Simulation summary

1. tetragonal RbF₂ [I4/mmm, tetragonal], keeping the CsF₂ lattice: DFT (PBEsol) density of states within about 0.2 eV of the Fermi energy 1.082 states/eV per atom, mean carrier speed at the Fermi energy 1.888 10⁵ m/s
2. SrSi2-type barium disilicide, uniaxially strained by +1% along [001]: vdW-DF3-opt2 atomic volume 25 Å³/atom; vs experiment: unstrained BaSi2 (P-3m1): volume = 25.20 Å³/atom (diffraction)
3. rhombohedral Nb₃N [R-3c, rhombohedral]: r2SCAN+SOC formation energy from the elements -0.7 eV per atom
4. 3R-cuprous aluminate: PBEsol+DMFT largest screened d-shell local moment in the paramagnetic phase 0.005 μ_B, highest instantaneous on-site magnetic moment of the d electrons 0.364 μ_B